{"formula": "F6Na2Pd", "sg": "Fm-3m", "xc": "DFT-PBEsol", "remark": "without LO-TO splitting", "top zone-centre optical mode [cm^-1]": 620}
{"formula": "Se", "sg": "P3121", "case": "sheared by +3.6% between the [0001] and [11-20] axes", "xc": "PBE+D3(BJ)", "remark": "without LO-TO splitting", "top zone-centre optical mode [cm^-1]": 205, "experimental value": "unstrained Se (P3221): highest zone-centre phonon = 237 cm⁻¹ (Raman-active A1 mode)"}
{"formula": "TaWC2", "sg": "P4/mmm", "xc": "DFT-PBEsol", "remark": "without LO-TO splitting", "top zone-centre optical mode [cm^-1]": 633}
{"formula": "pyrite-type AlHO2", "case": "starting from the P213 structure", "xc": "DFT-PBEsol", "remark": "without LO-TO splitting", "top zone-centre optical mode [cm^-1]": 1607, "experimental value": "AlHO2 (boehmite, orthorhombic, Cmc21): highest zone-centre phonon = 3290 cm⁻¹ (powder, 300 K, FTIR)"}
{"formula": "LuO3Y", "sg": "R3c", "xc": "MACE-MPA-0 (machine-learned potential)", "remark": "without LO-TO splitting", "top zone-centre optical mode [cm^-1]": 586}
{"formula": "I2Mg", "case": "atomically thin sheet", "xc": "DFT-r2SCAN", "remark": "without LO-TO splitting", "top zone-centre optical mode [cm^-1]": 317}
{"formula": "SiGe7", "sg": "P-43m", "xc": "DFT-PBEsol", "remark": "without LO-TO splitting", "top zone-centre optical mode [cm^-1]": 381}
{"formula": "PtPd2Co3Si3", "sg": "Amm2", "xc": "MACE-MPA-0 (machine-learned potential)", "remark": "without LO-TO splitting", "top zone-centre optical mode [cm^-1]": 352}